Computed values

When BaSrRhGe (R3m) is calculated with DFT-r2SCAN, the volume is 35 Å³/atom.
We ran DFT-PBEsol on TaPt2Ag (P4/mmm) and found that its volume is 16 Å³/atom.
We ran DFT (LDA) on Mg4SnSiO8 (P3m1) and found that its volume is 11 Å³/atom.
We ran DFT-HSE06 on MgZn3Se3Te (P3m1) (+0.5% (11-20) biaxial strain) and found that its volume is 26 Å³/atom.
We ran TM on Ti2GeN (P6_3/mmc) and found that its volume is 13 Å³/atom.
We ran PET-MAD-S 1.6 (machine-learned potential) on YPt2Al (R-3m) and found that its volume is 19 Å³/atom.
We ran DFT-PBEsol on NbPd2Zn3 (P4mm) and found that its volume is 14 Å³/atom.
We ran DFT-PBEsol on SrSnF6 (Fm-3m) and found that its volume is 21 Å³/atom.
We ran PET-OMat-S (machine-learned potential) on Nb6CN5 (P-3m1) and found that its volume is 11 Å³/atom.
When SrLaCuIn (F-43m) is calculated with r2SCAN-L, the volume is 29 Å³/atom.
When Cd2SiS4 (I-42m) (+2% uniaxial deformation along [100]) is calculated with PET-OMat-S (machine-learned potential), the volume is 26 Å³/atom.
We ran r2SCAN+rVV10 on In3Ga5P2As6 (R3m) (+1.6% biaxial strain in the (0001) plane) and found that its volume is 25 Å³/atom.
We ran optB88-vdW on HfRu2Si2 (I4/mmm) and found that its volume is 16 Å³/atom.
When TiNI (P4/nmm) is calculated with HSE06+D3(BJ), the volume is 18 Å³/atom. In the lab, TiNI (Pmmn) shows a volume of 20.68 Å³/atom (diffraction).
We ran PET-OMAD-S+D3(BJ) (machine-learned potential) on Zr3SeS5 (R3) (+0.5% (0001) biaxial strain) and found that its volume is 21 Å³/atom.
We ran DFT-r2SCAN on Y2In2AlN5 (R-3m) and found that its volume is 13 Å³/atom.
When SbSBr (C2/m) (under 8 GPa) is calculated with DFT (LDA), the volume is 22 Å³/atom. In experiments on SbSBr (Pnma) at ambient pressure, the volume is 26.75 Å³/atom (diffraction).
We ran DFT-r2SCAN on RbAg2YCl6 (R-3) and found that its volume is 32 Å³/atom.
When rock-salt VC is calculated with DFT-PBEsol, the volume is 9 Å³/atom. In the lab, VC (Fm-3m) shows a volume of 9.14 Å³/atom (diffraction).
When Pb2Sn2SeS2Te (Cm) is calculated with DFT-HSE06, the volume is 29 Å³/atom.
When HfTiO4 (I4_1md) is calculated with DFT-r2SCAN, the volume is 11 Å³/atom.
When Ba2SrHf3O9 (P-3m1) is calculated with MACE-MPA-0 (machine-learned potential), the volume is 15 Å³/atom.
When IrN2 (P2_1/c) (+2.4% uniaxial deformation along [010]) is calculated with DFT-HSE06, the volume is 9 Å³/atom.
When BaPdAsO6 (P312) is calculated with rMS-RPBEl, the volume is 15 Å³/atom.
When TiS2 (P4_2/mnm) is calculated with vdW-DF3-opt2, the volume is 19 Å³/atom. When TiS2 (C2/m) is measured, the volume is 39.12 Å³/atom (diffraction).
We ran MACE-MPA-0 (machine-learned potential) on Ca3Zr2TiN6 (C2/m) and found that its volume is 13 Å³/atom.
When Ti5MoCo4 (P4/mmm) (-1.5% (110) biaxial strain) is calculated with DFT-r2SCAN, the volume is 13 Å³/atom.
We ran DFT-r2SCAN on LaCuSn (P6_3mc) (remark: doubtful: this method may have relaxed the cell to another structure than the given one) and found that its volume is 25 Å³/atom.
We ran rVV10 on RuAlCl6 (R-3m) (-2% uniaxial deformation along [0001]) (remark: not the ground state) and found that its volume is 30 Å³/atom.
When CdHfO3 (Cmcm) is calculated with DFT-PBEsol, the volume is 12 Å³/atom.
We ran vdW-DF2 on TaVMoRu (F-43m) and found that its volume is 16 Å³/atom.
When LaAu2Sn2 (I4/mmm) is calculated with HSEsol, the volume is 24 Å³/atom.